Computed values

## Cd2SSe (R3m), +1% biaxial strain in the (0001) plane
SevenNet-0+D3(BJ) (machine-learned potential) results
lowest optical phonon frequency at Γ (imaginary shown as negative): 36.75 cm-1

## antiperovskite Li3OF
DFT (PBEsol) results
lowest optical phonon frequency at Γ (imaginary shown as negative): -181.4 cm-1

## cadmium dibromide, nanosheet
DFT (PBEsol) results
lowest optical phonon frequency at Γ (imaginary shown as negative): 74.86 cm-1

## Ge3Si (P3m1)
Tersoff (force field) results
lowest optical phonon frequency at Γ (imaginary shown as negative): 80.04 cm-1

## ScBN2 (Pmma)
rVV10 results
lowest optical phonon frequency at Γ (imaginary shown as negative): -103.6 cm-1

## stannic sulfide, nanosheet, +4% uniaxial strain along a shortest lattice vector
r2SCAN+D3(BJ) results
lowest optical phonon frequency at Γ (imaginary shown as negative): 183.5 cm-1

## HfMoN2 (P-6m2)
DFT (PBEsol) results
lowest optical phonon frequency at Γ (imaginary shown as negative): 156.3 cm-1

## cuprite red copper oxide, -0.75% biaxial strain in the (001) plane
PET-OMat-S (machine-learned potential) results
lowest optical phonon frequency at Γ (imaginary shown as negative): 46.84 cm-1

## indium gallium arsenide (InGaAs2) (P3m1), on the lattice of InGaSb2
PBEsol+D3(BJ) results
lowest optical phonon frequency at Γ (imaginary shown as negative): 53.65 cm-1

## magnesium zinc oxide (Mg2ZnO3) (P-3m1)
DFT (r2SCAN) results
lowest optical phonon frequency at Γ (imaginary shown as negative): 142.0 cm-1
⟨ε_∞⟩: 3.457
mean long-wavelength refractive index: 1.859
signed birefringence (n_ε − n_ω): -0.019

## MoSi2-type AlAu2
rev-vdW-DF2 results
lowest optical phonon frequency at Γ (imaginary shown as negative): 88.69 cm-1

## filled skutterudite Ru4CeP12, at 2 GPa
DFT (r2SCAN) results
lowest optical phonon frequency at Γ (imaginary shown as negative): 86.73 cm-1

## TaLi2PO6 (P4/m), at 4 GPa
DFT (PBE) results
lowest optical phonon frequency at Γ (imaginary shown as negative): -514.1 cm-1

## MnFePdNi5 intermetallic (P4/mmm)
MACE-MPA-0 (machine-learned potential) results
lowest optical phonon frequency at Γ (imaginary shown as negative): 129.8 cm-1

## BiSbSe2Te, nanosheet, +1% biaxial strain in its plane
DFT (r2SCAN) results
lowest optical phonon frequency at Γ (imaginary shown as negative): 43.10 cm-1

## calcium lead platinum oxide (CaPbPt6O8) (Pm-3)
MACE-MPA-0 (machine-learned potential) results
lowest optical phonon frequency at Γ (imaginary shown as negative): 81.12 cm-1

## Zn2STe (R3m)
DFT (PBEsol) results
lowest optical phonon frequency at Γ (imaginary shown as negative): 48.20 cm-1

## boron nitride, nanosheet
PET-OMat-S+D3(BJ) (machine-learned potential) results
lowest optical phonon frequency at Γ (imaginary shown as negative): 784.4 cm-1

## tin(IV) oxide (P4_2/nmc)
PET-OMAD-S (machine-learned potential) results
lowest optical phonon frequency at Γ (imaginary shown as negative): 12.79 cm-1

## Fe2Co2Au3 intermetallic (I4mm)
PET-OMat-S (machine-learned potential) results
lowest optical phonon frequency at Γ (imaginary shown as negative): 45.84 cm-1

## Cd2GaTaBi4 intermetallic (Pmm2)
PET-OMat-S (machine-learned potential) results
lowest optical phonon frequency at Γ (imaginary shown as negative): 21.87 cm-1

## antiperovskite SnCa3O, +2.25% uniaxial strain along [001]
CHGNet 0.3.0+D3(BJ) (machine-learned potential) results
lowest optical phonon frequency at Γ (imaginary shown as negative): -51.31 cm-1

## MoHfS4 (P-6m2)
rVV10 results
lowest optical phonon frequency at Γ (imaginary shown as negative): 22.00 cm-1

## rhombohedral SbI3 (R-3)
PBE+D3(BJ) results
lowest optical phonon frequency at Γ (imaginary shown as negative): 36.09 cm-1
⟨ε_∞⟩: 7.598
mean long-wavelength refractive index: 2.756
signed birefringence (n_ε − n_ω): -0.337
lab value: electronic permittivity = 5.3 (in the basal plane), refractive index = 2.78 (at 589 nm, 298 K), size of the birefringence = 0.46 (single crystal, at 700 nm, 295 K, uniaxial negative)

## 4H-germanium carbide (P6_3mc), +2% biaxial strain in the (0001) plane, other dimensions held
DFT (r2SCAN) results
lowest optical phonon frequency at Γ (imaginary shown as negative): 123.5 cm-1

## KNbO3 (Pm-3m), +1% biaxial strain in the (001) plane
DFT (PBEsol) results
lowest optical phonon frequency at Γ (imaginary shown as negative): -241.7 cm-1

## Ba2OBr2 (Ibam), on the lattice of Ba2OI2
DFT-LDA results
lowest optical phonon frequency at Γ (imaginary shown as negative): 35.11 cm-1

## B2NP (P3m1)
PET-OMat-S (machine-learned potential) results
lowest optical phonon frequency at Γ (imaginary shown as negative): 143.2 cm-1

## half-Heusler ScNiSb (F-43m)
DFT (r2SCAN) results
lowest optical phonon frequency at Γ (imaginary shown as negative): 199.2 cm-1

## SnSiO4 (P2_1)
SevenNet-l3i5 (machine-learned potential) results
lowest optical phonon frequency at Γ (imaginary shown as negative): -28.76 cm-1

## sulvanite-type copper tantalum selenide
DFT (r2SCAN) results
lowest optical phonon frequency at Γ (imaginary shown as negative): 74.66 cm-1
⟨ε_∞⟩: 6.580
mean long-wavelength refractive index: 2.565
signed birefringence (n_ε − n_ω): 0.000

## calcium tin titanium oxide (CaSnTi2O6) (Amm2)
MACE-MPA-0 (machine-learned potential) results
lowest optical phonon frequency at Γ (imaginary shown as negative): 101.1 cm-1